DFT results

## LiGdCu8Sb6F48 [Fm-3m]
r2SCAN results
volume: 16.4 Å3/atom

## CeMn2Hf2O8 [C2/m]
HSE06 results
volume: 13.4 Å3/atom

## Hf5TiC6 [P-3m1]
r2SCAN results
volume: 12.1 Å3/atom

## Eu3GaO [I4/mcm]
r2SCAN results
volume: 24.2 Å3/atom

## Mg3IrO6 [R-3]
r2SCAN results
volume: 10.8 Å3/atom

## RhO(OH) [P63mc], no spin
r2SCAN+rVV10 results
volume: 9.2 Å3/atom

## La4Y8Ni8Cu4Si20SeS3 [Pmm2]
r2SCAN results
volume: 17.2 Å3/atom

## Ba5SrPb2Ti3SnO18 [P1]
r2SCAN results
volume: 13.9 Å3/atom

## Lu4Ta12O35S [Cm]
r2SCANh results
volume: 12.3 Å3/atom

## La17PaZn18Si18 [P-62m]
r2SCAN results
volume: 22.4 Å3/atom

## Tl6SiCS7 [P1], no spin
r2SCAN+rVV10 results
volume: 26.1 Å3/atom

## Na5AlO4 [P21/m]
r2SCAN results
volume: 12.3 Å3/atom
experimental value: Na5AlO4 (Pbca): volume = 13.29 Å³/atom (diffraction)

## CsSeS [P2_1/c]
r2SCAN+rVV10 results
volume: 34.3 Å3/atom

## Cs2ThSe3 [P2_1/m]
HSEsol results
volume: 36.9 Å3/atom

## NaNi2O4 [P2_1/m]
r2SCAN+U results
volume: 10.9 Å3/atom

## Rh2ZnIn [Fm-3m]
r2SCAN+rVV10 results
volume: 14.7 Å3/atom

## NaMg3InTe5 [P2_13]
PBEsol results
volume: 32.6 Å3/atom

## NbIrSi [F-43m]
r2SCAN results
volume: 17.3 Å3/atom
experimental value: NbIrSi (Pnma): volume = 14.76 Å³/atom (diffraction)

## K2BeSiS4 [C2/c]
r2SCAN results
volume: 22.6 Å3/atom

## marcasite-type RuSb2 [Pnnm]
r2SCAN results
volume: 21.5 Å3/atom
experimental value: volume = 21.05 Å³/atom (diffraction)

## AlRuO4 [P2_1/c]
r2SCAN results
volume: 9.8 Å3/atom

## AlVO4 [P3121]
r2SCAN results
volume: 15.5 Å3/atom

## Li2Mo3S4 [R-3]
r2SCAN results
volume: 16.6 Å3/atom

## Sr2Mg3Se5 [R-3m]
r2SCAN+rVV10 results
volume: 24.1 Å3/atom